* YMoO3(121) surface (Pnma, orthorhombic): DFT-r2SCAN ionization potential 3.45 eV
* karrooite (MgTi2O5) (Cmcm, orthorhombic), (023) facet: DFT-r2SCAN ionization potential 7.13 eV
* Sr3MgTa2O9(01-12) surface (P-3m1, trigonal): DFT-r2SCAN ionization potential 5.85 eV
* Ca3MgTe4(201) surface (Cmmm, orthorhombic): r2SCAN+rVV10 ionization potential 4.98 eV
* Cu2CdSnTe2S2(100) surface (C2, monoclinic): r2SCAN+rVV10 ionization potential 4.94 eV
* BaHoAgS3(100) surface (C2/m, monoclinic): r2SCAN+rVV10 (remark: 4f levels left out) ionization potential 4.79 eV
* CaSnO3 (C2/m), (10-1) surface: DFT-r2SCAN ionization potential 5.70 eV [experimental value: CaSnO3 (Pnma): ionisation energy = 8.305 eV (film, 12 nm, in situ UPS)]
* AgMgGaSe3(010) surface (Cm, monoclinic): DFT-r2SCAN ionization potential 5.84 eV
* YZnPO(102) surface (P4/nmm, tetragonal): r2SCAN+rVV10 ionization potential 4.12 eV
* K3InSb2 (Ibam), (010) surface: r2SCAN+rVV10 ionization potential 2.85 eV
* Ga4SnSb2S (I-42m), (102) surface: r2SCAN+rVV10 ionization potential 4.90 eV
* Zn3Ta2O8(110) surface (C2/c, monoclinic): DFT-r2SCAN ionization potential 7.49 eV
* chalcopyrite CuInS2 (I-42d), (110) surface: r2SCAN+rVV10 ionization potential 5.22 eV [experimental value: CuInS2 (I-42d): ionisation energy = 5.05 eV]
* La2HgO2S2(401) surface (C2/m, monoclinic): DFT-r2SCAN ionization potential 5.14 eV
* calcite-type LuBO3(10-14) surface: r2SCAN+rVV10 ionization potential 6.54 eV
* PbTi(BO3)2(0001) surface (R-3, rhombohedral): DFT-r2SCAN ionization potential 5.31 eV
* alpha-quartz GeO2 (P3121), (0001) surface: DFT-r2SCAN ionization potential 8.71 eV
* O3-type Na3BiNi2O6(131) surface: r2SCAN+U ionization potential 4.56 eV
* CaZrN2(10-14) surface (R-3m, rhombohedral): DFT (LDA) ionization potential 3.61 eV
* MnZrO3(11-20) surface (R3c, rhombohedral): r2SCAN+U ionization potential 5.61 eV
* HgCd4S5(11-20) surface (R3m, rhombohedral): r2SCAN+rVV10 ionization potential 6.08 eV
* Mg2Ge2As3P(30-1) surface (C2, monoclinic): r2SCAN+rVV10 ionization potential 5.32 eV
* MgGeP2 (I-42d), (110) surface: r2SCAN+rVV10 ionization potential 5.68 eV
* Mg2SnGeN4 (Pmn21), (010) surface: r2SCAN+rVV10 ionization potential 4.89 eV
* pyrite-type MgTe2(100) surface: r2SCAN+rVV10 ionization potential 5.29 eV
* Ag3NSeO3 (R3c), (11-20) surface: DFT-r2SCAN ionization potential 5.39 eV
* Sr2IrO4 (Pbam), (111) surface: DFT-r2SCAN ionization potential 2.65 eV
* CuMg2V2O8(101) surface (P2_1/c, monoclinic): r2SCAN+U ionization potential 7.46 eV
* Mg3CdS4 (Cmmm), (021) surface: r2SCAN+rVV10 ionization potential 5.55 eV
* Cd2Ti3O8(31-1) surface (C2/m, monoclinic): DFT-r2SCAN ionization potential 7.07 eV
* olivine-type Mg2GeSe4(100) surface: r2SCAN+rVV10 ionization potential 6.35 eV
* ZnFeSi2O6 (C2/c), (010) surface: r2SCAN+U+rVV10 ionization potential 5.45 eV